First-principles data

| crystal | symmetry | functional | remark | result | expt. |
|---|---|---|---|---|---|
| triclinic Mg₂ScRuO₆ | P1̄ | r²SCAN | - | largest atomic moment 1.52 μB; magnetisation 0.00 T; lead of parallel spins over the best other order -5 meV per magnetic atom | - |
| triclinic Na₂MnF₅ | P1̄ | r2SCAN+U+rVV10 | the magnetic order is undecided | largest atomic moment 3.28 μB; magnetisation 0.42 T; lead of parallel spins over the best other order 0.0 meV per magnetic atom | - |
| cubic NaGdIrH₆ | F4̄3m | r²SCAN | the magnetic order is undecided | largest atomic moment 6.88 μB; magnetisation 0.00 T; size of the spin polarisation at Fermi level 0.0 %; lead of parallel spins over the best other order -4 meV per magnetic atom | - |
| rhombohedral AcFeTh₂O₆ | R3̄m | r2SCAN+U | - | largest atomic moment 2.92 μB; magnetisation 0.00 T; lead of parallel spins over the best other order -213 meV per magnetic atom | - |
| KV3Te3 | P-6 | GGA-PBEsol | - | largest atomic moment 1.19 μB; magnetisation 0.11 T; size of the spin polarisation at Fermi level 43 %; lead of parallel spins over the best other order 43 meV per magnetic atom | - |
| orthorhombic K₂CrCl₄ | Cmce | GGA-PBE | - | largest atomic moment 3.41 μB; magnetisation 0.24 T; lead of parallel spins over the best other order 0.0 meV per magnetic atom | - |
| PmCuSi | I41md | r²SCAN | 4f moments left out | largest atomic moment 0.03 μB; magnetisation 0.02 T; size of the spin polarisation at Fermi level 6 % | - |
| orthorhombic NiMnO₃ | Cmmm | r2SCAN+U | - | largest atomic moment 2.70 μB; magnetisation 0.49 T; lead of parallel spins over the best other order -17 meV per magnetic atom | NiMnO3 (R-3): ordered moment = 2.2 μB (for Mn, neutron diffraction); NiMnO3 (ilmenite, R-3): saturation magnetisation = 0.126 T (298 K) |
| MnFe2N3 | I-4m2 | r²SCAN | - | largest atomic moment 3.17 μB; magnetisation 0.00 T; size of the spin polarisation at Fermi level 0.0 %; lead of parallel spins over the best other order -239 meV per magnetic atom | - |
| Pu3Hf6C5 | R-3m | GGA-PBE | - | largest atomic moment 4.87 μB; magnetisation 0.00 T; size of the spin polarisation at Fermi level 0.0 %; lead of parallel spins over the best other order -178 meV per magnetic atom | - |
| monoclinic Ac₂MnMoO₆ | P2₁/c | r²SCAN | - | largest atomic moment 4.07 μB; magnetisation 0.26 T; lead of parallel spins over the best other order -56 meV per magnetic atom | - |
| orthorhombic RbAgMn₃Se₄ | Cmm2 | r2SCAN+rVV10 | - | largest atomic moment 4.05 μB; magnetisation 0.00 T; lead of parallel spins over the best other order -344 meV per magnetic atom | - |
| rhombohedral Rb₃Cr₄O₁₂ | R3 | r2SCAN+U | - | largest atomic moment 2.43 μB; magnetisation 0.00 T; lead of parallel spins over the best other order -1 meV per magnetic atom | - |
| orthorhombic Sc₂ZnGa | Amm2 | r²SCAN | - | largest atomic moment 0.24 μB; magnetisation 0.13 T; size of the spin polarisation at Fermi level 14 %; lead of parallel spins over the best other order 12 meV per magnetic atom | - |
| rhombohedral CaFeO₃ | R3̄c | r2SCAN+U | - | largest atomic moment 3.48 μB; magnetisation 0.87 T; size of the spin polarisation at Fermi level 100 %; lead of parallel spins over the best other order 11 meV per magnetic atom | CaFeO3 (Pnma): ordered moment = 3.5 μB (for Fe, the larger of two Fe moments, in a spiral model, at 15 K, by neutron diffraction, on a powder) |
| LuFe2Si2 | I4/mmm | GGA-PBE | - | largest atomic moment 0.52 μB; magnetisation 0.00 T; size of the spin polarisation at Fermi level 0.0 %; lead of parallel spins over the best other order -3 meV per magnetic atom | - |
| Li5MnO4 | Aea2 | r²SCAN | the magnetic order is undecided | largest atomic moment 3.06 μB; magnetisation 0.49 T; lead of parallel spins over the best other order 0.0 meV per magnetic atom | - |
| orthorhombic Y₉Co₂Zn₈ | Cmmm | r²SCAN | - | largest atomic moment 1.15 μB; magnetisation 0.02 T; size of the spin polarisation at Fermi level 1 %; lead of parallel spins over the best other order 0.0 meV per magnetic atom | - |
| LiCoNiSi | F-43m | r²SCAN | - | largest atomic moment 0.98 μB; magnetisation 0.00 T; size of the spin polarisation at Fermi level 0.0 %; lead of parallel spins over the best other order -66 meV per magnetic atom | - |
| tetragonal K₂CoF₄ | I4/mmm | r2SCAN+U | - | largest atomic moment 2.56 μB; magnetisation 0.28 T; lead of parallel spins over the best other order 0.0 meV per magnetic atom | - |
| trigonal CdFeInS₄ | P3m1 | r²SCAN | - | largest atomic moment 3.43 μB; magnetisation 0.00 T; lead of parallel spins over the best other order -346 meV per magnetic atom | - |
| LaMnSi3 | I4mm | r²SCAN | - | largest atomic moment 2.56 μB; magnetisation 0.30 T; size of the spin polarisation at Fermi level 41 %; lead of parallel spins over the best other order 9.4 meV per magnetic atom | - |
| Ni4Ta2O9 | Pbcn | r2SCAN+U | the magnetic order is undecided | largest atomic moment 1.68 μB; magnetisation 0.00 T; lead of parallel spins over the best other order -13 meV per magnetic atom | - |
| LiNi2TeO6 | Pc | r²SCAN | the magnetic order is undecided | largest atomic moment 1.63 μB; magnetisation 0.00 T; lead of parallel spins over the best other order -12 meV per magnetic atom | - |